## orthorhombic In2O3 (Cmc21, No. 36)
HSEsol results
theoretical smallest direct gap: 2.634 eV
measured: In2O3 (Ia-3): band gap = 2.7 eV

## monoclinic YCuGeS3 (P21/m, No. 11), in the YCuSnS3 lattice
DFT (LDA) results
theoretical smallest direct gap: 1.038 eV

## chalcopyrite ZnGeAs2 (I-42d)
AM05 results
remark: doubtful: the gap is so narrow that the bands may be crossed or inverted
theoretical smallest direct gap: 0.096 eV
measured: band gap = 1.15 eV

## monoclinic BaBiBS4 (C2/m, No. 12)
DFT-HSE06 results
theoretical smallest direct gap: 2.946 eV
measured: band gap = 2.34 eV (experimental value quoted from Geng et al.)

## In6AsP5 (P31m), +1.5% shear strain between [11-20] and [1-100]
r2SCANh results
theoretical smallest direct gap: 1.411 eV

## Rb2LaSbTe3S (Pm)
r2SCANh results
theoretical smallest direct gap: 2.304 eV

## marcasite FeS2 (Pnnm, No. 58)
GW (G0W0@PBE) results
theoretical smallest direct gap: 1.340 eV

## orthorhombic Li2Ba2BiSb (Imma, No. 74)
DFT-HSE06 results
theoretical smallest direct gap: 0.741 eV

## rhombohedral AgGaS2 (R-3m, No. 166), strained +1.5% in shear between [11-20] and [1-100]
evGW0@r2SCAN results
theoretical smallest direct gap: 2.523 eV
measured: unstrained AgGaS2 (I-42d): band gap = 2.7 eV

## Zn2HgS2Te (Cm)
CAM-B3LYP results
theoretical smallest direct gap: 4.030 eV

## orthorhombic Ba2ZrSTe2Se (Immm, No. 71)
B3PW91 results
theoretical smallest direct gap: 1.010 eV

## CuCd2AlTe4 (I-42m)
DFT-HSE06 results
theoretical smallest direct gap: 1.787 eV
hole effective mass (harmonic mean over directions): 0.276 m_e

## hexagonal BiSF (P63mc, No. 186)
rev-vdW-DF2 results
theoretical smallest direct gap: 1.888 eV

## trigonal ScAl5B2N8 (P3m1, No. 156)
DFT-PBEsol results
theoretical smallest direct gap: 2.197 eV

## In2Ga2SnO8 (C2/m)
DFT-HSE06 results
theoretical smallest direct gap: 3.213 eV

## orthorhombic Cs3NaSe4 (Immm, No. 71)
B1WC results
theoretical smallest direct gap: 2.083 eV